Computed values

compound; symmetry; system; method; remark; result; measured
trigonal ordered In₀.₅Ga₀.₅O; P3m1; -; DFT (LDA); doubtful; density of states within about 0.2 eV of the Fermi level 0.119 states/eV per atom; -
monoclinic ordered Hf₀.₅Ti₀.₅Si (010) surface; P2₁/m; 3.7 Å thick film; DFT-PBE; -; density of states within about 0.2 eV of the Fermi level 0.729 states/eV per atom; -
tetragonal VRuN (100) surface; I4̄m2; 8.1 Å thick film; DFT (r2SCAN); -; density of states within about 0.2 eV of the Fermi level 0.665 states/eV per atom; -
trigonal ordered W₀.₅Mo₀.₅N; P3̄m1; -; PBE+rVV10L; -; "density of states within about 0.2 eV of the Fermi level 0.436 states/eV per atom; mean Fermi velocity 7.444 10⁵ m/s"; -
TiAl2; Cmmm; -; DFT (LDA); -; density of states within about 0.2 eV of the Fermi level 0.436 states/eV per atom; -
Mn3Sn; P63/mmc; -; DFT (LDA); doubtful; "density of states within about 0.2 eV of the Fermi level 1.154 states/eV per atom; spin polarisation near the Fermi level 24.89 %"; -
vacancy-ordered double perovskite Cs₂WCl₆ (111) surface; -; 18.3 Å thick film; DFT (r2SCAN); doubtful: the average over energy may be far from the value at the Fermi level itself, and can even change the other way; density of states within about 0.2 eV of the Fermi level 1.519 states/eV per atom; -
L1₁-ordered PtCu (101̄0) surface; -; 6.2 Å thick film; DFT-PBEsol; -; density of states within about 0.2 eV of the Fermi level 0.826 states/eV per atom; -
orthorhombic PtNiSn₂ (010) surface; Pnnm; 14.2 Å thick film; DFT-PBE; -; density of states within about 0.2 eV of the Fermi level 0.517 states/eV per atom; -
B2 NiAl; Pm-3m; (110) surface, 12.0 Å film; DFT (LDA); doubtful: the k-mesh, or the interpolation on it, may be too coarse; density of states within about 0.2 eV of the Fermi level 0.434 states/eV per atom; -
orthorhombic Fe₂CoNi (110) surface; Pmmm; 8.1 Å thick film; DFT-PBEsol; -; "density of states within about 0.2 eV of the Fermi level 1.101 states/eV per atom; spin polarisation near the Fermi level -57.59 %; largest spin moment on one atom 2.721 μB"; -
monoclinic HfVSe₄; P2/m; two-dimensional structure, layer count 1; DFT-PBEsol; -; "density of states within about 0.2 eV of the Fermi level 0.472 states/eV per atom; spin polarisation near the Fermi level 77.41 %; largest spin moment on one atom 1.155 μB"; -
orthorhombic Ta₃CN₂ (010) surface; Amm2; 4.6 Å thick film; DFT-PBEsol; -; density of states within about 0.2 eV of the Fermi level 1.007 states/eV per atom; -
trigonal PdTe₂ (101̄0) surface; P3̄m1; 10.6 Å thick film; DFT (r2SCAN); doubtful; density of states within about 0.2 eV of the Fermi level 0.280 states/eV per atom; -
cubic ReTe₂ (001) surface; Pa3̄; 6.5 Å thick film; DFT-PBE; -; density of states within about 0.2 eV of the Fermi level 0.576 states/eV per atom; -
hcp Co; P63/mmc; -; DFT (r2SCAN); -; "density of states within about 0.2 eV of the Fermi level 0.775 states/eV per atom; mean Fermi velocity 3.614 10⁵ m/s; spin polarisation near the Fermi level -68.31 %; largest spin moment on one atom 1.897 μB"; ordered moment = 1.71 μB (powder, for Co)
MoAl2; Cmmm; -; DFT-PBE; -; density of states within about 0.2 eV of the Fermi level 0.726 states/eV per atom; -
tetragonal AuTlSe₂ (100) surface; I4̄m2; 5.5 Å thick film; DFT (r2SCAN); doubtful: the cells may differ in a second way, such as a distortion that only some of them made, so their differences needn't come from the stated change; density of states within about 0.2 eV of the Fermi level 0.710 states/eV per atom; -
PtPdSi2; Pmn21; -; DFT-PBE; -; density of states within about 0.2 eV of the Fermi level 0.233 states/eV per atom; -
SbVSe4; P2/m; sheet, 2 layers; DFT-PBE; -; "density of states within about 0.2 eV of the Fermi level 0.522 states/eV per atom; largest spin moment on one atom 0.724 μB"; -
WP2; Cmc21; (010) surface, 22.3 Å film; DFT-PBEsol; -; density of states within about 0.2 eV of the Fermi level 0.288 states/eV per atom; -
C54 TiGe2; Fddd; (010) surface, 4.3 Å film; DFT-PBE; -; density of states within about 0.2 eV of the Fermi level 0.731 states/eV per atom; -
hexagonal ordered Sn₀.₅Ge₀.₅; P6̄m2; -; WC; -; density of states within about 0.2 eV of the Fermi level 0.040 states/eV per atom; -
ZrB2; -; (11-20) film, about 8 Å thick, with Ti for the outermost Zr; DFT-PBEsol; -; density of states within about 0.2 eV of the Fermi level 0.463 states/eV per atom; -
MoGeSi; I4mm; -; DFT-PBE; -; "density of states within about 0.2 eV of the Fermi level 0.136 states/eV per atom; shear modulus (Hill average) 149.5 GPa; Young's modulus (Hill average) 351.7 GPa; elastic constant C11 337.6 GPa; elastic constant C12 112.7 GPa; elastic constant C13 86.12 GPa"; -
alpha-ZrSi (100) surface; -; 13.9 Å thick film; DFT-PBEsol; -; density of states within about 0.2 eV of the Fermi level 0.522 states/eV per atom; -
RuNi3; Pmmn; (100) surface, 6.2 Å film; DFT-PBEsol; -; density of states within about 0.2 eV of the Fermi level 1.826 states/eV per atom; -
orthorhombic ScNbSe₂Te₂; Pmn2₁; two-dimensional structure, layer count 1; rVV10; doubtful; density of states within about 0.2 eV of the Fermi level 0.366 states/eV per atom; -
Ni2In3; P-3m1; -; DFT-PBEsol; -; density of states within about 0.2 eV of the Fermi level 0.351 states/eV per atom; -
tetragonal Ba₂Mg (101) surface; I4/mcm; 11.2 Å thick film; DFT-PBEsol; -; density of states within about 0.2 eV of the Fermi level 1.557 states/eV per atom; -
monoclinic TaSnSe₄; P2/m; two-dimensional structure, thickness of 2 layers; PBE+D3(BJ); -; density of states within about 0.2 eV of the Fermi level 0.399 states/eV per atom; -
B2 FeRh; Pm-3m; (110) surface, 8.5 Å film; optB88-vdW; -; "density of states within about 0.2 eV of the Fermi level 0.836 states/eV per atom; spin polarisation near the Fermi level -65.58 %; largest spin moment on one atom 3.280 μB"; -